First-principles data

hcp Pb [P63/mmc], started as C2/m
functional: MEAM (force field)
volume per atom: 30 Å³ per atom
experimental value: volume 29.31 Å³/atom (diffraction)

HfAg$_2$BeTe$_3$Se [P1]
functional: PBEsol
volume per atom: 28 Å³ per atom

LaGaIn2O6 [R-3]
functional: PBEsol
ΔH$_f$: -2.1 eV atom⁻¹

Ni$_7$Li [Fm$\bar{3}$m], at the lattice parameters of PtNi$_7$
functional: PBEsol
frequency of the lowest Γ-point optical mode (negative values denote imaginary frequencies): 124.4 cm⁻¹

D03-ordered AlFe$_3$, +1.2% isotropic strain within the (111) plane
functional: LAK
volume per atom: 13 Å³ per atom

AuNiTi$_2$ [P4mm], -1.2% isotropic strain within the (100) plane
functional: HSE06
calculated bandgap: 0.0 eV

PN$_2$F$_5$ [P1], external pressure of 3 GPa
functional: rVV10
remark: without LO-TO splitting
highest optical phonon frequency at Γ: 2325 cm⁻¹

Al$_2$In$_2$PAs$_3$ [P$\bar{4}$m2]
functional: DD-r²SCANH
calculated bandgap: 1.9 eV

cubic perovskite PbCsCl$_3$
functional: PBEsol+SOC
volume per atom: 35 Å³ per atom
experimental value: volume 35.22 Å³/atom (diffraction)

RuIr$_3$ [P4/mmm]
functional: PBEsol
resistivity–mean free path product in the basal plane: 3.860 10⁻¹⁶ Ω m²
ρ × λ parallel to the c axis: 4.322 10⁻¹⁶ Ω m²

CuAg$_2$ [P6$_3$/mmc]
functional: r2SCAN
ρ(300 K): 4 μΩ cm

SrCa3As2 [Immm]
functional: r2SCAN
volume per atom: 29 Å³ per atom

In$_2$HgZn$_3$Y$_6$ [I4mm]
functional: r2SCAN
ρ$_{calc}$: 6.575 g/cm^3
average distance from each atom to its closest neighbor: 3.132 Å
unit-cell edge length a: 5.086 Å
cell length c: 22.65 Å
mean Zn–neighbor distance (14 nearest neighbors): 3.332 Å
mean Hg–neighbor distance (14 nearest neighbors): 3.364 Å

NbWAu8 [Cmmm]
functional: r2SCAN
calculated bandgap: 0.0 eV

NbCa$_2$N$_3$ [C2/c]
functional: HSE06
calculated bandgap: 2.1 eV

In$_2$Al$_2$PAsSb$_2$ [Fmm2]
functional: LDA
ΔH$_f$: -0.2 eV atom⁻¹

ordered ScP$_{0.25}$Sb$_{0.75}$ [Cmmm]
functional: HSE06
DOS near E$_F$ (about ±0.2 eV): 0.102 states/eV per atom
Hill shear modulus: 44.85 GPa
E$_{VRH}$: 112.9 GPa
ν$_H$: 0.258
longitudinal sound speed in the polycrystalline material: 5.203 km/s
transverse elastic wave velocity in the polycrystal: 2.970 km/s

ScYSe$_2$ [R$\bar{3}$m]
functional: r2SCAN
volume per atom: 22 Å³ per atom

GaZn5 [P-3m1]
functional: HSE06
calculated bandgap: 0.0 eV

InAgRb$_2$F$_6$ [Fm$\bar{3}$m]
functional: B1WC
frequency of the lowest Γ-point optical mode (negative values denote imaginary frequencies): -69.25 cm⁻¹

Mg$_3$Ga$_3$Si$_2$TaO$_{14}$ [P321]
functional: r2SCAN
m$_e$*: 0.58 mₑ

AuAg$_2$NaS$_2$ [C2/m]
functional: r2SCAN
maximum zone-centre phonon frequency ω$_{max}$ of the modelled cell: 349.0 cm⁻¹

Ga$_3$In$_2$P$_4$Sb [R3m]
functional: PBE0
volume per atom: 24 Å³ per atom

Cd$_2$BN$_2$Cl [C2/c]
functional: r²SCAN-L
m$_e$*: 0.42 mₑ

Ni8SnGe [C2/m], on the lattice of Pd8SnGe
functional: r2SCAN
DOS near E$_F$ (about ±0.2 eV): 1.035 states/eV per atom
DOS spin polarization near E$_F$: -58.11 %
maximum atom-resolved spin moment: 0.687 Bohr magnetons

GaPt$_2$TiSr [I$\bar{4}$m2], -0.5% isotropic strain within the (001) plane
functional: PET-OMAD-S (machine-learned potential)
elastic strain energy: 0.348 meV atom⁻¹
half-trace of the in-plane stress tensor (compression negative): -0.566 GPa

TaS$_2$ [Cm]
functional: optPBE-vdW
calculated bandgap: 0.0 eV

MgCs$_2$BrClI$_2$ [Immm]
functional: r2SCAN
ρ$_{calc}$: 4.003 g/cm^3
average distance from each atom to its closest neighbor: 3.018 Å
unit-cell edge length a: 5.243 Å
b-axis lattice constant: 5.560 Å
cell length c: 18.76 Å
mean Cs-site bond distance (CN = 9): 3.787 Å

Sc3GaInN5 [Imm2]
functional: PET-OMat-S+D3(BJ) (machine-learned potential)
volume per atom: 11 Å³ per atom

Al2InP3 [P6322]
functional: r2SCAN
volume per atom: 18 Å³ per atom

InSbSSe$_2$ [P3m1], [11$\bar{2}$0]–[1$\bar{1}$00] shear strain: +1.5%
functional: DD-RSH-CAM
calculated bandgap: 0.8 eV

ZrCaTeO$_6$ [P312]
functional: r2SCAN
m$_e$*: 0.57 mₑ